Simulation summary

Task: estimate the HSE06 result for a Pb substitutional on Nb in trigonal Nb₂C (space group P-3m1) (sublattice concentration 1/18).
Answer: electronic density of states near the Fermi level (within about 0.4 eV) 0.291 states/eV per atom

Task: estimate the r²SCAN result for a Ge substitutional on Al in tetragonal Al₂SiTe (space group I-42d) (sublattice concentration 1/16) (remark: doubtful).
Answer: calculated max. energy gap near E_F 0.725 eV

Q: What does HSE06 give for a (010)-oriented monoclinic Sn₂SrCs₂Se₄ surface (space group C2/m) (thickness t = 8.5 Å) (remark: doubtful: the cells may differ in a second way, such as a distortion that only some of them made, so their differences needn't come from the stated change)?
A: The calculated energy gap is 1.91 eV.

Q: What does vdW-DF2 give for Ge substituting for As in Sc8CAs3S3 (space group R-3m) (1 in 6)?
A: The electronic density of states near the Fermi level (within about 0.4 eV) is 0.557 states/eV per atom.

Q: What does r2SCAN+rVV10 give for a neutral Nb-on-Ru antisite (site 1 of 2) in Nb5Ru3 (space group P4/mmm) (32-atom cell, Ru-rich) (remark: doubtful: it includes the strain energy of another functional's geometry)?
A: The formation energy E_f is -0.02 eV.

Q: What does r²SCAN give for a neutral Al interstitial in monoclinic AlGa₅InSb₇ (space group Cm) (28-atom supercell, referenced to the pure elements) (remark: doubtful)?
A: The formation energy E_f is 2.42 eV.

Q: What does r2SCAN+rVV10 give for the (110) surface of TiIr2In (space group P4/mmm) (6.3 Å film)?
A: The electronic density of states near the Fermi level (within about 0.2 eV) is 0.842 states/eV per atom.

Task: estimate the r²SCAN result for a (11-20)-oriented hexagonal AlCrZrC surface (space group P-6m2) (thickness t = 4.6 Å).
Answer: electronic density of states near the Fermi level (within about 0.2 eV) 0.438 states/eV per atom, spin polarisation of the electronic states near the Fermi level -2.34 % and maximum site-projected spin moment 0.640 μB

Q: What does r2SCAN+SOC give for As substituting for P in Mo5B2P (space group Fmmm) (1 in 4) (remark: doubtful: it includes the strain energy of another functional's geometry)?
A: The substitution energy is 1.15 eV.

Q: What does r²SCAN give for a (11-20)-oriented rhombohedral ordered Mg₀.₅Zn₀.₅S₀.₅Se₀.₅ surface (space group R3m) (thickness t = 8.0 Å)?
A: The surface energy is 0.55 J m-2.

Task: estimate the HSE06 result for orthorhombic Zn₂MgTe₃ (space group C222₁).
Answer: lattice constant a 6.268 Å, b 18.73 Å, lattice parameter c 6.250 Å, density 4.871 g/cm³, average distance from each atom to its closest neighbor 2.687 Å and shortest interatomic distance d_min 2.666 Å

Task: estimate the HSE06 result for a (110)-oriented tetragonal NbTa₂ZrN₄ surface (space group P4mm) (thickness t = 11.0 Å) (remark: doubtful: it includes the strain energy of another functional's geometry).
Answer: surface energy 1.25 J m-2

Task: estimate the rVV10 result for Cl substituting for S (site 1 of 3) in Sc2Sb2S3Se3 (space group R3m) (1 in 12).
Answer: substitution energy -0.07 eV

Task: estimate the vdW-DF result for a (110)-oriented orthorhombic BiSn₂Sr₂ surface (space group Cmmm) (thickness t = 13.1 Å).
Answer: electron work function 2.67 eV

Q: What does r2SCAN-L give for a neutral Nb-on-Mo antisite in orthorhombic Mo₂Nb₂TaSi₁₀ (space group Fmmm) (45-site supercell)?
A: The electronic density of states near the Fermi level (within about 0.4 eV) is 0.279 states/eV per atom.

Task: estimate the PBEsol result for orthorhombic Al₆PSb₅ (space group Pmm2).
Answer: hole effective mass m_h* harmonically averaged over directions 0.278 m_e

Task: estimate the PBEsol result for a (100)-oriented monoclinic Sn₂Au₃Pd₂ surface (space group C2/m) (thickness t = 9.2 Å).
Answer: electron work function 4.68 eV

Q: What does mTASK give for a Ge substitutional on C in rhombohedral AgNCO (space group R-3) (dopant: Ge, 8.33%)?
A: The calculated max. energy gap near E_F is 2.727 eV and the calculated energy gap between occupied and unoccupied states is 2.727 eV.

Q: What does BEEF-vdW give for tetragonal InZrSc₂ (space group I4/mmm)?
A: The electronic density of states near the Fermi level (within about 0.2 eV) is 1.340 states/eV per atom and the mean carrier speed at the Fermi energy is 2.181 10⁵ m/s.

Task: estimate the r²SCAN result for a neutral Ga interstitial in trigonal Ga₂Au₆Ca (space group P-31m) (27-atom supercell, referenced to the pure elements).
Answer: formation energy E_f 0.24 eV

Task: estimate the r²SCAN result for a (001)-oriented α-Gd₂S₃ surface (thickness t = 7.5 Å) (remark: doubtful: it includes the strain energy of another functional's geometry).
Answer: surface energy 0.79 J m-2

Q: What does r²SCAN give for a (100)-oriented tetragonal MgCa₂Sr₂ surface (space group I4/mmm) (thickness t = 8.3 Å)?
A: The electronic density of states near the Fermi level (within about 0.2 eV) is 1.326 states/eV per atom.

Task: estimate the HSE12s result for a (11-20)-oriented rhombohedral Zn₄BeS₃Te₂ surface (space group R3m) (thickness t = 3.9 Å).
Answer: ionization potential 6.47 eV

Q: What does HSE06 give for hexagonal Cu₄ScLa (space group P6/mmm)?
A: The electronic density of states near the Fermi level (within about 0.4 eV) is 0.526 states/eV per atom.

Q: What does PBEsol give for the (001) surface of SrSeO3 (space group P21/m) (18.7 Å film)?
A: The surface energy is 0.29 J m-2.

Task: estimate the HSE06 result for a (10-10) slab of Zr₂ScN₃ (approx. thickness: 11 Å, orientation: {211} (parent cubic basis)).
Answer: electron work function 4.08 eV

Task: estimate the HSE06 result for a Sn substitutional on Mg in rock-salt MgSe (sublattice concentration 1/27).
Answer: lattice constant a 5.492 Å, average distance from the impurity site to the 6 nearest atoms 2.872 Å and relative change in volume per atom 1.437 %

Q: What does MS0 give for a Ge substitutional on In in rhombohedral In₂Mg₂Ca₂Ba (space group R-3m) (sublattice concentration 1/8) (remark: doubtful: it includes the strain energy of another functional's geometry)?
A: The substitution energy is -0.25 eV.

Experiment gives TiNi (P21/m) a volume of 13.68 Å³/atom (diffraction).
Task: estimate the PBEsol result for TiNi (space group P4/nmm).
Answer: volume 13.1 A^3/atom

Task: estimate the SCAN+rVV10 result for a Sn substitutional on As in monoclinic Bi₃AsS₃ (space group P2₁/m) (sublattice concentration 1/4) (remark: doubtful: it includes the strain energy of another functional's geometry).
Answer: substitution energy 1.09 eV

Q: What does WC give for trigonal Cu₃La₃Mg₃As₅P (space group P31m) (remark: doubtful: it includes the strain energy of another functional's geometry)?
A: The enthalpy of mixing ΔH_mix from the P3m1 end members MgLaCuP₂ and MgLaCuAs₂ is 5.764 meV per atom.

Task: estimate the PBEsol result for MoP (space group I41md).
Answer: ΔH_f -0.72 eV/atom